Computed values

palmierite-type Sr3(PO4)2 was studied in r2SCAN+D3, where its C33 equals 214 GPa, its C44 equals 51.1 GPa and its C66 equals 50.0 GPa. In the lab, OsB2 (Pmmn) shows a volume of 9.14 Å³/atom (diffraction). Within r2SCAN, at 300 K with vibrations, orthorhombic OsB2 [Pmmn] is found to have a volume per atom of 9.2 Å3/atom. Experiment gives Tl6SeI4 (P4/mnc) a formation enthalpy of -609.7 kJ/mol (298 K, EMF). Tl6SeI4 [P4/mnc] was studied in r2SCAN, corrected for spin-orbit coupling, where its formation energy equals -0.61 eV per atom. Measurements on Y3Fe5O12 (Ia-3d) find an ordered moment of 3.75 μB (garnet, for Fe, octahedral (a) site, polarized neutron diffraction). Within BEEF-vdW, Y3Fe5O12 [Ia-3d] is found to have a spin moment at the Fe site of 3.65 μB. Measurements on La3Se4 (I-43d) find a Debye temperature of 195 K (calorimetric). Within revPBE, Th3P4-type La3Se4 is found to have a longitudinal sound speed of 3.64 km s⁻¹, a transverse elastic wave velocity of 1.74 km s⁻¹ and a Debye temperature of 193 K. Experimentally, TlBr (Pm-3m) has a smallest direct gap of 3.02 eV (CsCl structure, 4.2 K, X6+ to X6-). CsCl-type TlBr (geometry optimized at the r²SCAN+rVV10 level) was studied in r2SCAN0, where its computed minimum direct energy gap equals 3.41 eV. La3LuSe6 [Pnnm] was studied in LDA, where its formation energy equals -2.01 eV per atom. In the lab, CaMoO4 (I41/a) shows a C33 of 127 GPa (powellite, single crystal, 298 K), a C44 of 36.9 GPa (tetragonal 4/m, single crystal) and a C66 of 45.8 GPa (powellite, single crystal, 298 K). Within r2SCAN+D3, scheelite-type CaMoO4 [I41/a] is found to have a C33 of 137 GPa, a C44 of 38.6 GPa and a C66 of 48.0 GPa. calcite-type CdCO3 was studied in vdW-DF3-opt2, where its C33 equals 100 GPa, its C44 equals 35.0 GPa and its C66 equals 44.6 GPa. Experimentally, OsO2 (P42/mnm) has a = 4.51, c = 3.19 Å (tetragonal). Within rev-vdW-DF2, OsO2 [P42/mnm] is found to have an a of 4.481 angstrom and a lattice constant c of 3.209 angstrom. Experimentally, BiI3 (R-3) has a volume of 42.23 Å³/atom (diffraction). rhombohedral BiI3 [R-3] was studied in HSE, where its volume per atom equals 49.7 Å3/atom. As measured, CuSbS2 (Pnma) has a = 6.018, b = 3.796, c = 14.495 Å (diffraction, on the paper's own axes). chalcostibite CuSbS2 was studied in OFR2, where its a equals 6.041 angstrom, its length of lattice vector b equals 3.772 angstrom and its lattice constant c equals 14.300 angstrom. When CsCl (Pm-3m) is measured, the electronic permittivity is 2.6 (CsCl type, infrared reflectivity oscillator fit). Within r²SCAN, alpha-CsCl (geometry optimized at the r²SCAN+rVV10 level) is found to have an electronic contribution to the dielectric constant of 2.77. Measurements on AgCl (Fm-3m) find a shear modulus of 7.1 GPa, a Young's modulus of 20 GPa, a Poisson's ratio of 0.41 (cerargyrite), a C11 of 60 GPa (single crystal, 298 K) and a C12 of 36.2 GPa (NaCl type, single crystal, 298 K). rock-salt AgCl [Fm-3m] was studied in PBE+D3, where its G_iso equals 7.83 GPa, its E (polycrystalline average) equals 22.3 GPa, its Poisson coefficient ν in the isotropic approximation equals 0.426, its C11 equals 71.6 GPa, its C12 equals 39.5 GPa and its C13 equals 39.5 GPa. K4Ge(P2S6)2 [C2/c] was studied in LDA, where its a equals 11.521 angstrom, its length of lattice vector b equals 7.576 angstrom, its lattice constant c equals 22.695 angstrom and its lattice parameter β equals 98.95 deg. In experiments on ZrB2 (P6/mmm), the bulk modulus is 218 GPa. Within rev-vdW-DF2, AlB2-type ZrB2 is found to have a bulk modulus B0 of 243 GPa.